We ran PBE0@PBE on CdZnAl2Ga2O8 (Imm2) and found that its theoretical electronic band gap is 4.9 eV. When α-Ga2O3 (No. 167) is calculated with r2SCAN+rVV10, the theoretical electronic band gap is 3.4 eV. Experimentally, Ga2O3 (R-3c) has a band gap of 5.1 eV (α, corundum). We ran GGA-PBE on a (110) film of AlNi (about 10 Å thick, with Sn for the outermost Al) and found that its theoretical electronic band gap is 0.0 eV. We ran HSEsol on HfZrGe2O8 (Pm) and found that its theoretical electronic band gap is 5.5 eV. When a zincblende SiGe(110) slab (3.9 Å film, hydrogen-capped) is calculated with optB88-vdW, the theoretical electronic band gap is 2.4 eV. Measurements on Si0.5Ge0.5 (alloy, amorphous) find an optical gap of 1.43 eV (film, hydrogenated a-Si,Ge:H, about 50 at.% Ge, magnetron sputtered, Tauc plot). We ran GGA-PBE on a GaScO3(100) slab (No. 12) (12.7 Å film) and found that its theoretical electronic band gap is 3.4 eV. When a (100) film of NaAlSi (about 8 Å thick) is calculated with r²SCAN, the theoretical electronic band gap is 0.2 eV. We ran HSE03 on K3NaTe2O8 (No. 164) and found that its theoretical electronic band gap is 4.2 eV. When the (111) surface of SnF2 (Fm-3m) (6.7 Å film) is calculated with LAK, the theoretical electronic band gap is 4.1 eV. We ran r²SCAN on In2Ga3N5 (No. 5) and found that its theoretical electronic band gap is 1.0 eV. In the lab, In2Ga3N5 (alloy, P63mc) shows a band gap of 2.05 eV (film, optical transmission). We ran RPBE on Ge3Sn (Pmn21) and found that its theoretical electronic band gap is 0.0 eV. When a MgAg3(100) slab (No. 139) (8.2 Å film) is calculated with GGA-PBEsol, the theoretical electronic band gap is 0.0 eV. We ran r²SCAN on In2PBr (No. 31) and found that its theoretical electronic band gap is 1.2 eV. We ran rev-vdW-DF2 on a two-dimensional (2D) nanosheet of SnGeS2 (No. 26) (1 layer) and found that its theoretical electronic band gap is 1.5 eV. We ran r2SCAN0 on the (110) surface of zinc-blende AlP (F-43m) (15.5 Å film) and found that its theoretical electronic band gap is 2.8 eV. Experimentally, bulk AlP (F-43m) has a band gap of 2.45 eV (300 K, indirect). We ran GGA-PBEsol on a (001) thin film of IrO2 (about 10 Å thick) and found that its theoretical electronic band gap is 0.0 eV. We ran PBE0 on Sc3In2GaN6 (No. 10) and found that its theoretical electronic band gap is 3.3 eV. We ran HSE06@PBE on Bi4S3Se3 (C2/m) and found that its theoretical electronic band gap is 0.6 eV. We ran GGA-PBEsol on a SnGe(11-20) slab (No. 186) (4.3 Å film, hydrogen-capped) and found that its theoretical electronic band gap is 2.4 eV. We ran PBE0@PBE on a zincblende AlAs(110) slab (No. 216) (6.1 Å film) and found that its theoretical electronic band gap is 1.6 eV. Measurements on bulk AlAs (zincblende, F-43m) find a band gap of 2.15 eV (298 K). We ran BLYP on a cubic Ag2O(111) slab (No. 224) (8.1 Å film) and found that its theoretical electronic band gap is 0.6 eV. In the lab, bulk Ag2O (Pn-3m) shows a band gap of 1.35 eV (approximate). When a two-dimensional (2D) nanosheet of HfZrS3Te (No. 8) (3 layers) is calculated with r2SCAN+D3(BJ) (remark: doubtful: the gap is so narrow that the bands may be crossed or inverted), the theoretical electronic band gap is 0.1 eV. We ran HSE06@PBE on SbNbO4 (Pmn21) and found that its theoretical electronic band gap is 4.0 eV. In experiments on SbNbO4 (Pna21), the band gap is 3.12 eV (powder). We ran PW91 on a two-dimensional (2D) nanosheet of GeTe and found that its theoretical electronic band gap is 0.9 eV.